{"formula": "Ca2LaNiSr", "sg": "P4/mmm", "xc": "DFT-PBEsol", "second-order elastic constant C33 [GPa]": 66.33, "second-order elastic constant C44 [GPa]": 19.14, "ħω_p (directional average) [eV]": 2.647, "unscreened plasma energy in the basal plane [eV]": 2.438, "intraband plasma frequency ωp (E ∥ c) [eV]": 3.022, "directionally averaged resistivity–mean free path product [10⁻¹⁶ Ω m²]": 26.86}
{"formula": "KLi2RbSe2", "sg": "P4mm", "xc": "r2SCAN+D3(BJ)", "electron effective mass m* [m_e]": 0.30}
{"formula": "CdHg2MgSe4", "sg": "I-42m", "case": "ε_[100] = +0.8%, uniaxial", "xc": "PBE0", "remark": "without LO-TO splitting", "highest-frequency Γ mode without LO–TO splitting [cm⁻¹]": 271}
{"formula": "Cl6INa", "sg": "R-3", "xc": "DFT (r2SCAN)", "atomic volume [Å3/atom]": 28.0}
{"formula": "Pt3SeS3Te2", "sg": "P3m1", "case": "+2.4% biaxial strain in the (0001) plane, other dimensions held", "xc": "r2SCAN+D3(BJ)", "min. optical phonon freq. at Γ (imag. as negative) [cm⁻¹]": 28.11}
{"formula": "AlGa3O10Sr4", "sg": "Fmm2", "xc": "DFT-PBEsol", "min. optical phonon freq. at Γ (imag. as negative) [cm⁻¹]": 74.12, "average high-frequency dielectric constant": 3.956, "long-wavelength index of refraction (isotropic average)": 1.989}
{"formula": "HgKLiSe2", "sg": "I-4m2", "xc": "DFT-PBEsol", "atomic volume [Å3/atom]": 25.1}
{"formula": "BeCdSe2", "sg": "Pmc2_1", "xc": "DFT (LDA)", "electron effective mass m* [m_e]": 0.14}
{"formula": "CsKSe", "sg": "F-43m", "xc": "DFT-PBEsol", "bulk modulus B [GPa]": 15}
{"formula": "MgCaS2", "sg": "R-3m", "xc": "r2SCAN+SOC", "atomic volume [Å3/atom]": 20.3}
{"formula": "CNNbTi", "sg": "R-3m", "xc": "DFT-PBEsol", "bulk modulus B [GPa]": 298}
{"formula": "LaGd2Pb9", "sg": "P-3m1", "xc": "DFT-PBEsol", "density [g/cm^3]": 11.34, "mean NN distance [angstrom]": 3.391, "unit-cell edge length a [angstrom]": 6.838, "unit-cell parameter c [angstrom]": 8.384, "mean bond length at the Gd site for 12-fold coordination [angstrom]": 3.412, "mean bond length at the La site for 12-fold coordination [angstrom]": 3.438}
{"formula": "Mg5Zn", "sg": "P-62m", "xc": "PET-OMAD-S (machine-learned potential)", "atomic volume [Å3/atom]": 20.6}
{"formula": "TaRh2B4", "sg": "Immm", "case": "+0.75% uniaxial strain along [001]", "xc": "SevenNet-0 (machine-learned potential)", "remark": "doubtful: it relaxed to a cell whose proportions differ from the given one's by over 8%", "E_strained − E_unstrained [meV/atom]": 0.280, "uniaxial stress (tension positive) [GPa]": 1.220}
{"formula": "CdSSe3Sn3", "sg": "R3m", "xc": "DFT (r2SCAN)", "density [g/cm^3]": 5.909, "mean NN distance [angstrom]": 2.836, "unit-cell edge length a [angstrom]": 4.165, "unit-cell parameter c [angstrom]": 41.39, "mean distance between the tin site and the 6 closest atoms [angstrom]": 3.004}
{"formula": "BeCd4MgSe2Te4", "sg": "C2", "case": "ε_[010] = +2%, uniaxial", "xc": "DFT (r2SCAN)", "remark": "without LO-TO splitting", "highest-frequency Γ mode without LO–TO splitting [cm⁻¹]": 402}
{"formula": "LN-type O3SnZn", "case": "ε_[0001] = +0.75%, uniaxial", "xc": "DFT-PBEsol", "min. optical phonon freq. at Γ (imag. as negative) [cm⁻¹]": 107.2}
{"formula": "Mg2S2Te3Zn3", "sg": "R3m", "xc": "r2SCAN+rVV10", "theoretical smallest direct gap [eV]": 1.121}
{"formula": "O4Pb3Sr", "sg": "I4mm", "xc": "hybrid DFT (HSE06)", "theoretical energy band gap [eV]": 2.72}
{"formula": "CGe3Si2Sn2", "sg": "Amm2", "xc": "BLYP", "theoretical energy band gap [eV]": 0.00}
{"formula": "AlN3PSb3", "sg": "P3m1", "xc": "r2SCAN+SOC", "atomic volume [Å3/atom]": 21.0}
{"formula": "AlInMo2O8", "sg": "P-3m1", "xc": "DD-r2SCANH", "theoretical energy band gap [eV]": 5.18}
{"formula": "Ge3Mo8Si", "sg": "P422", "xc": "r2SCAN+SOC", "density of states within about 0.4 eV of the Fermi energy [states/eV per atom]": 0.763}
{"formula": "Mg3ZnSe4", "sg": "P-43m", "xc": "PET-OMat-S (machine-learned potential)", "remark": "without LO-TO splitting", "highest-frequency Γ mode without LO–TO splitting [cm⁻¹]": 298}
{"formula": "Nb2FeMn", "sg": "Fm-3m", "xc": "DFT (r2SCAN)", "net spin moment [μB/atom]": 0.31}
{"formula": "Zr2Pt2Se7Te", "sg": "P3m1", "xc": "r2SCAN+rVV10", "E_f [eV per atom]": -0.99}
{"formula": "Ta2AsP3", "sg": "P1", "xc": "PET-OMAD-S (machine-learned potential)", "Hill-averaged shear modulus GH [GPa]": 99.78, "E_Hill [GPa]": 246.3, "highest Γ-point phonon frequency of the simulation cell [cm⁻¹]": 386.3, "mixing enthalpy with respect to C2/m TaAs2 and C2/m TaP2 [meV/atom]": 8.518, "VRH Poisson's ratio": 0.234, "aggregate compressional wave velocity VP [km s⁻¹]": 5.624}
{"formula": "FePt", "sg": "Pmma", "xc": "DFT-PBEsol", "atomic volume [Å3/atom]": 13.3, "observed": "FePt (P4/mmm): volume = 13.70 Å³/atom (diffraction)"}
{"formula": "As4Pb2SiSn", "sg": "I-4", "case": "using the Cd2SnSiAs4 cell parameters", "xc": "DFT (r2SCAN)", "min. optical phonon freq. at Γ (imag. as negative) [cm⁻¹]": -61.22}
{"formula": "Cd2Cs2S4Sr", "sg": "C2/m", "xc": "SevenNet-l3i5 (machine-learned potential)", "Hill-averaged shear modulus GH [GPa]": 11.80, "E_Hill [GPa]": 30.38, "VRH Poisson's ratio": 0.288, "aggregate compressional wave velocity VP [km s⁻¹]": 3.099, "isotropic aggregate VS [km s⁻¹]": 1.692, "Debye temperature from elastic constants [K]": 177.6}
{"formula": "AlMgS4Sc", "sg": "Imma", "xc": "DD-RSH-CAM", "theoretical energy band gap [eV]": 2.59}
{"formula": "AlCu3O6Y2", "sg": "C2/m", "xc": "hybrid DFT (HSE06)", "theoretical energy band gap [eV]": 3.61}